First-principles data

Task: estimate the DFT-PBEsol result for MoIrSi (space group No. 216).
Answer: wavenumber of the lowest-lying optical phonon at the Brillouin zone centre (negative if imaginary) 245.8 cm^-1

Task: estimate the PET-OMAD-S (machine-learned potential) result for InGa5NAs5 (space group No. 156).
Answer: wavenumber of the lowest-lying optical phonon at the Brillouin zone centre (negative if imaginary) 33.61 cm^-1

Q: What does PET-OMat-S (machine-learned potential) give for Co3Cu (space group P-3m1)?
A: The wavenumber of the lowest-lying optical phonon at the Brillouin zone centre (negative if imaginary) is 50.45 cm^-1.

Task: estimate the DFT-PBE result for B2AsSb (space group P3m1) (-2.4% biaxial strain in the (0001) plane, other dimensions held).
Answer: wavenumber of the lowest-lying optical phonon at the Brillouin zone centre (negative if imaginary) 108.0 cm^-1

Task: estimate the vdW-DF-cx result for ordered Ga0.5Al0.5Ni (space group No. 225).
Answer: wavenumber of the lowest-lying optical phonon at the Brillouin zone centre (negative if imaginary) 160.8 cm^-1

Task: estimate the DFT-PBE result for MgZn2S2Se (space group No. 156) ((0001) in-plane biaxial strain of +3%).
Answer: wavenumber of the lowest-lying optical phonon at the Brillouin zone centre (negative if imaginary) 52.04 cm^-1, ⟨ε∞⟩ 5.732 and long-wavelength index of refraction (isotropic average) 2.394

Q: What does DFT-PBEsol give for rhombohedral aluminum trifluoride?
A: The wavenumber of the lowest-lying optical phonon at the Brillouin zone centre (negative if imaginary) is 86.66 cm^-1, the ⟨ε∞⟩ is 1.974, the long-wavelength index of refraction (isotropic average) is 1.405 and the optical birefringence (extraordinary minus ordinary) is 0.004.
Experiment gives it a refractive index of 1.38 (at 589 nm).

Task: estimate the DFT-PBEsol result for α-GeTe (space group R3m) (+1.5% biaxial strain in the (0001) plane).
Answer: wavenumber of the lowest-lying optical phonon at the Brillouin zone centre (negative if imaginary) 50.04 cm^-1

Q: What does PET-OMat-S (machine-learned potential) give for Ba2RuTaO6 (space group No. 123)?
A: The wavenumber of the lowest-lying optical phonon at the Brillouin zone centre (negative if imaginary) is 92.41 cm^-1.

Q: What does DFT-PBE give for Sr2AlSbO6 (space group No. 225) (uniaxial strain ε = +0.75% along [110])?
A: The wavenumber of the lowest-lying optical phonon at the Brillouin zone centre (negative if imaginary) is -95.59 cm^-1, the ⟨ε∞⟩ is 4.010 and the long-wavelength index of refraction (isotropic average) is 2.002.

Task: estimate the PET-OMat-S+D3(BJ) (machine-learned potential) result for ZrHf2S4Se2 (space group No. 156).
Answer: wavenumber of the lowest-lying optical phonon at the Brillouin zone centre (negative if imaginary) 23.00 cm^-1

Q: What does DFT-PBE give for potassium magnesium trifluoride fluoroperovskite (+1% biaxial strain in (110), no Poisson relaxation)?
A: The wavenumber of the lowest-lying optical phonon at the Brillouin zone centre (negative if imaginary) is 133.4 cm^-1, the ⟨ε∞⟩ is 2.042 and the long-wavelength index of refraction (isotropic average) is 1.429.
Experimentally, unstrained KMgF3 (Pm-3m) has an electronic permittivity of 1.85 (single crystal, infrared reflectivity at room temperature) and a refractive index of 1.404 (at 632.8 nm).

Task: estimate the PET-MAD-S 1.6 (machine-learned potential) result for RbBr2F (space group P4/mmm).
Answer: wavenumber of the lowest-lying optical phonon at the Brillouin zone centre (negative if imaginary) 58.73 cm^-1

Task: estimate the DFT-PBEsol result for 2H-aluminum nitride ((10-10) in-plane biaxial strain of -1.6%).
Answer: wavenumber of the lowest-lying optical phonon at the Brillouin zone centre (negative if imaginary) 234.2 cm^-1 and ⟨ε∞⟩ 4.536
In experiments on unstrained AlN (P63mc), the electronic permittivity is 4.6.

Task: estimate the GFN1-xTB (tight binding) result for wurtzite aluminum arsenide.
Answer: wavenumber of the lowest-lying optical phonon at the Brillouin zone centre (negative if imaginary) 38.27 cm^-1

Q: What does PBE+D3(BJ) give for BaSiN2 (space group No. 160) (using the PbSiN2 cell parameters)?
A: The wavenumber of the lowest-lying optical phonon at the Brillouin zone centre (negative if imaginary) is 103.7 cm^-1.